Computed values

HISS run on MgCu2SiSeTe3 (Cm), +2.25% biaxial strain in the (001) plane finished: calculated band gap = 2.00 eV
HSE06+D3(BJ) run on Cu2MoBr6 (R-3) (remark: doubtful) finished: calculated band gap = 0.39 eV
HSE run on trigonal TaNbSi3C5 (P3m1) finished: formation energy = 0.03 eV per atom
GGA-PBEsol run on tetragonal Mo8Pd (I4/mmm) finished: volume = 15.3 Å³ per atom
r²SCAN run on NbRuSi (P-6m2) finished: volume = 14.8 Å³ per atom
r²SCAN run on orthorhombic BaSnO3 (Cmmm), constrained to the BaTiO3 lattice finished: mean distance to the nearest neighbour = 2.170 Å, mean distance from the Sn site to its 6 nearest neighbours = 2.012 Å
GGA-PBEsol run on tetragonal LuSb2O4Cl (P4/mmm) finished: formation energy = -2.12 eV per atom
PET-OMat-S (machine-learned potential) run on tetragonal Y3Ru2Ni (P4/mmm) (remark: without LO-TO splitting) finished: highest zone-center phonon frequency = 206 cm⁻¹
PET-OMat-S (machine-learned potential) run on hexagonal NiAl (P6_3/mmc) finished: volume = 14.1 Å³ per atom [measured: NiAl (Pm-3m): volume = 11.96 Å³/atom (diffraction)]
GGA-PBEsol run on HgAlTeBr (P3m1) finished: density = 5.419 g/cm³, mean distance to the nearest neighbour = 2.716 Å, lattice constant a = 4.059 Å, lattice constant c = 9.343 Å, mean distance from the Te site to its 3 nearest neighbours = 2.657 Å
HSE run on orthorhombic Sr2SnO4 (Cmce), pressure: 2.5 GPa finished: lowest optical phonon at the zone centre (negative if imaginary) = 17.09 cm⁻¹
r2SCAN+SOC run on hexagonal Ta4NbVN6 (P-6) finished: calculated band gap = 0.00 eV